DFT results

RhLiGe [Pnma, No. 62] by r²SCAN -> density 6.47 g/cm3, E_coh per atom 4.21 eV/atom, electronic density of states at the Fermi level N(E_F) 0.27 per eV per atom
Fe5Si3 [Cmcm, No. 63] by r²SCAN -> density 6.61 g/cm3, E_coh per atom 4.91 eV/atom, electronic density of states at the Fermi level N(E_F) 0.557 per eV per atom [measured: Fe5Si3 (hexagonal, P63/mcm): density 6.55 g/cm³]
Mn(BF4)F [I-4] by r2SCAN+U+rVV10 -> maximum on-site magnetic moment 4.13 μB, magnetisation μ_0M 0.00 T, energy change from FM to the most stable non-FM ordering -10.5 meV per magnetic atom
SmKTe2 [R-3m, No. 166] by GGA-PBE (remark: 4f levels left out) -> computed E_gap 1.26 eV
Li3FeN2 [P1] by r²SCAN -> formation enthalpy -0.51 eV/atom
FeNa3O4 [I-42m, No. 121], double counting: following, kelvin: 600 by PBEsol+DMFT at 600 K, paramagnetic -> maximum persistent local magnetic moment along one axis in the paramagnetic state (DMFT) 2.8 μB, largest unscreened (instantaneous) local moment along one axis within DMFT 3.04 μB
BaAgO2Br [Fmmm] by r2SCAN+rVV10 -> V/N 20.7 Å3/atom
BeEuSiO4 [P63, No. 173] by r2SCAN+rVV10 (remark: the magnetic order is undecided) -> net magnetization 1.00 μB per atom
Ni3Ti3SiP2 [P-62m, No. 189] by r²SCAN -> density 6.05 g/cm3, E_coh per atom 5.42 eV/atom, electronic density of states at the Fermi level N(E_F) 0.65 per eV per atom
scotlandite (PbSO3) by r2SCANh -> V/N 14.7 Å3/atom [measured: volume 14.77 Å³/atom (diffraction)]
FeMnCr2P4 [Cc, No. 9] by r²SCAN -> net magnetization 0.85 μB per atom
LiVTc2O6 [Pnnm] by r2SCAN+U -> density 5.77 g/cm3, energy above the convex hull of competing phases 59 meV atom⁻¹
RaOs2O6 [Amm2] by r²SCAN -> density 9.24 g/cm3, energy above the convex hull of competing phases 29 meV atom⁻¹, E_coh per atom 5.46 eV/atom
NbLiO2 [R-3m, No. 166] by r²SCAN -> formation enthalpy -2.58 eV/atom
KMnFeAs2 [Cccm] by r²SCAN -> density 4.37 g/cm3, energy above the convex hull of competing phases -37 meV atom⁻¹, E_coh per atom 3.43 eV/atom
NaKO [P-43m, No. 215] by HSE -> formation enthalpy -1.03 eV/atom